- Mo₂AlNaO₈ (C2/c): r2SCAN+rVV10 average volume per atom 14 Å³ per atom; vs lab value: volume 14.07 Å³/atom (diffraction)
- olivine MnLiPO₄: r2SCAN+U modulus of elasticity in shear 46 GPa, Young's modulus E 119 GPa
- Rb2SrNb2O7 (Fmm2): DFT (r2SCAN) density 5.09 g/cm³, decomposition energy (negative if stable) -37 meV atom⁻¹, cohesive energy 5.87 eV per atom
- GdBaO₃ (R3̄c), (101̄4) surface plane: DFT (r2SCAN) surface energy per unit area 0.6 J/m^2
- VRu₂Ge (Fm3̄m): r2SCAN+rVV10 average volume per atom 13 Å³ per atom
- AlSc₃O (Pm3̄m): r2SCAN+rVV10 formation enthalpy -1.6 eV per atom
- Sn₃MnGe₈Te₁₂ (Cm): r2SCAN+rVV10 bulk modulus B0 35 GPa
- Co₃Mn₅ (Cmmm): r2SCAN+rVV10 calculated bandgap 0.0 eV
- Pt₂Ge₅ (C2/c), (401̄) surface plane: DFT (LDA) workfunction 4.8 eV
- Li2TeI6 (R-3): the RPA on parting layers (on PBEsol's orbitals, with r2SCAN+D4's spacing and relaxation) exfoliation energy in the random phase approximation 10.7 meV/Å²
- Rh₅Sc₄Ca (P4/mmm): DFT (r2SCAN) average vacancy-set energy 1.68 eV
- Co₅Fe₄ (I4/mmm): DFT (r2SCAN) root-mean-square band velocity at EF 7.81 10⁵ m/s, ħω_p,a 6.85 eV, b-axis plasma frequency 6.85 eV, plasma frequency along the c axis 6.68 eV
- Li2Cu3Ga (R-3m), (0001) surface: DFT (PBEsol) workfunction 3.8 eV
- Hf₃ScN (Pmn2₁), dilute Ag dopant: DFT (r2SCAN) solution energy of Ag 1.11 eV, ΔH_sol(Ag) at saturation 1.71 eV, change in crystal volume on incorporating a single silver impurity -4.4 Å³
- Ba24Mn7AlO40 (I-4m2): r2SCAN+U (remark: the magnetic order is undecided) max. atomic moment 2.36 μ_B, spontaneous magnetization 0.04 T, FM stabilisation energy against the most favourable competing order -3 meV per magnetic atom
- NpAl3 (Pm-3m): DFT (r2SCAN) spin polarization of the current (negative for minority spin) 0.00 %, lowest Drude plasma frequency in any crystal direction 3.63 eV, intraband plasma frequency maximised over crystal directions 3.63 eV, resistivity scaling figure of merit ρ0 × λ 17.7 10⁻¹⁶ Ω m², ρλ along the best axis 17.7 10⁻¹⁶ Ω m², ρλ along the worst axis 17.7 10⁻¹⁶ Ω m²
- Mg₄EuLa (F4̄3m), (110) surface plane: r2SCAN+rVV10 surface energy per unit area 0.9 J/m^2
- kappa-Mo₄Hf₉Si: DFT (r2SCAN) modulus of elasticity in shear 63 GPa, Young's modulus E 165 GPa
- HgMg₂Se₃ (Cmc2₁): an optimally tuned hybrid with spin-orbit coupling calculated bandgap 2.9 eV
- Ir₇AgN₁₆ (P1): DFT (r2SCAN) magnetization M 0.0 Bohr magnetons per atom
- Sn₂Ni₂MgLa (P3̄m1), (0001) surface plane: DFT (r2SCAN) (remark: on (0001), nearest to La and Sn) activation barrier Ea for NH₃(ads) dissociation calculated with the r2SCAN functional 0.57 eV, energy of dissociatively adsorbed NH₃ with adjacent fragments, using the r²SCAN functional -1.82 eV, DFT-r2SCAN transition-state energy for bond cleavage in NH₃ -0.283 eV
- Cu₂GeO₃ (Cc), substitutional Ga on the Ge site: the study of a defect (r2SCAN, against HSE06's band edges) ΔEf of the defect at midgap under optimal growth conditions for its formation -0.02 eV, defect formation energy at mid-gap on the lowest-energy site under the most favorable growth conditions -0.02 eV
- GaSrSbO₅ (C2/c): DFT (r2SCAN) formation enthalpy -2.3 eV per atom
- Ni7B3 (P63mc), interstitial B: DFT (r2SCAN) single-atom boron binding energy in the host -0.88 eV, relaxation volume of one B interstitial 7.3 Å³, net cell magnetic moment change ΔM for one added B atom 0.00 μ_B
- Cu2TcCl6 (R-3), scheme: MBD-FI, parts: layers: HSE06+MBD-FI (on r2SCAN+rVV10's structures) HSE06+MBD-FI exfoliation energy 13.0 meV/Å²
- PdLaSb (P6₃/mmc), neutral vacant Pd site: DFT (r2SCAN) ΔM_tot per vacancy 0.00 μ_B
- α-BiBr (C2/m): r2SCAN+rVV10 density 6.92 g/cm³, decomposition energy (negative if stable) 13 meV atom⁻¹, cohesive energy 2.54 eV per atom
- SnTi₃O₈ (Immm): a search for surface states (r2SCAN) (remark: may differ on a face or cut of like energy) calculated total extent of surface states into the band gap 0.36 eV, calculated energy by which filled surface states extend into the bandgap 0.00 eV, calculated in-gap extent of unoccupied surface states below the bulk CBM 0.36 eV
- TiTaSi (Fmmm): DFT (r2SCAN) formation enthalpy -0.7 eV per atom
- Hg2BeTe3 (Cmc21), interstitial F: r2SCAN+rVV10 relaxation volume of one F interstitial 2.8 Å³, net cell magnetic moment change ΔM for one added F atom 0.00 μ_B
- cubic double perovskite MoCaBa₂O₆: DD-RSH-CAM bandgap calculated with the DD-RSH-CAM functional 4.56 eV
- GaCu₃S₄ (I4̄2m), (102) surface plane: DFT (r2SCAN) surface energy per unit area 0.6 J/m^2